Within N12, IrCu7 (space group P4/mmm) is found to have an E_f of 0.05 eV/atom. Within GFN1-xTB (tight binding), 10H-silicon carbide (space group P3m1) (at 8 GPa) is found to have a volume per atom of 10.9 Å^3/atom. When SiC (P3m1) at ambient pressure is measured, the volume is 10.34 Å³/atom (diffraction). Within BEEF-vdW, TiV5 (space group P-3m1) is found to have a volume per atom of 14.0 Å^3/atom. Fe4PtNi (space group Cmmm) was studied in MVS, where its net magnetization equals 2.09 μB/atom. Within DFT (PBEsol), L12 yttrium trialuminide (space group Pm-3m) is found to have a c44 of 67.72 GPa, a Poisson's ratio νH in the Hill approximation of 0.182, a longitudinal sound speed in the polycrystalline material of 6.714 km/s, a speed of sound (shear waves, polycrystal) of 4.185 km/s and a θD from elastic constants of 516.6 K. SnWMoS6 (space group Cm) was studied in HISS, where its computed band gap equals 1.08 eV. LiGaSSe (space group Cm) was studied in rVV10, where its E_f equals -0.90 eV/atom. Within DFT (PBEsol), wurtzite mercury sulfide is found to have a volume per atom of 25.4 Å^3/atom. Experimentally, HgS (F-43m) has a volume of 25.05 Å³/atom (diffraction). Within DFT (PBEsol), ScPdCuGe2 (space group I-4m2) (-1.2% biaxial strain in the (001) plane) is found to have a frequency of the lowest Γ-point optical mode (negative values denote imaginary frequencies) of 100.5 cm-1. Sn3Pt2S8Se2 (space group P3m1) was studied in optPBE-vdW, where its E_f equals -0.45 eV/atom. Within HSE06 hybrid DFT, ScAl2Si (space group I-4m2) is found to have a density of states within about 0.2 eV of the Fermi energy of 0.274 states/eV per atom and a Fermi-surface average of vF of 7.782 10⁵ m/s. Within MACE-MPA-0 (machine-learned potential), L12 FePd3 (space group Pm-3m) (at 7.5 GPa) is found to have a volume per atom of 14.2 Å^3/atom.